DFT results

Li$_2$MoF$_6$ (lithium hexafluoromolybdate(IV)) (#149), -1.5% biaxial (0001) strain at constant perpendicular cell length | HLE17 | max. atomic spin moment m$_s$: 1.775 μB
NpIn3 (Pm-3m) | hybrid DFT (HSE06) | max. atomic spin moment m$_s$: 3.661 μB [experimental value: ordered moment = 1.5 μB (for Np, 4 K, Mössbauer spectroscopy)]
cesium lithium chromium hydride (Cs$_2$LiCrH$_6$) (#164), at the lattice parameters of Rb$_2$LiCrH$_6$ | MS2 | max. atomic spin moment m$_s$: 2.655 μB
silver copper oxide (Ag$_2$Cu$_2$O$_3$) (#141) | PBEsol+U (remark: doubtful) | max. atomic spin moment m$_s$: 0.643 μB
VBr$_3$ (vanadium(III) bromide) (#12), magnetic moments reversed on every other (100) plane | r²SCAN+D3(BJ) | max. atomic spin moment m$_s$: 1.872 μB
CrVO$_4$ (chromium vanadate) (#12) | DFT (r2SCAN) (remark: doubtful) | max. atomic spin moment m$_s$: 2.402 μB [experimental value: CrVO4 (CrVO4 type, Cmcm): ordered moment = 2.1 μB (for Cr, neutron diffraction)]
BaSrLaFeO$_6$ (#216) | TM (remark: not the ground state) | max. atomic spin moment m$_s$: 2.443 μB
ScInGaCrO$_6$ (#146) | DFT-PBEsol | max. atomic spin moment m$_s$: 2.488 μB
Mn3WO8 (P2) | hybrid DFT (HSE06) (remark: not the ground state) | max. atomic spin moment m$_s$: 3.783 μB
vanadium platinum sulfide (VPt$_3$S$_8$) (#12) | hybrid DFT (HSE06) | max. atomic spin moment m$_s$: 1.573 μB
TiAlO3 (Pnma) | hybrid DFT (HSE06) | max. atomic spin moment m$_s$: 0.911 μB
O (oxygen) (#136) | TASK | max. atomic spin moment m$_s$: 0.842 μB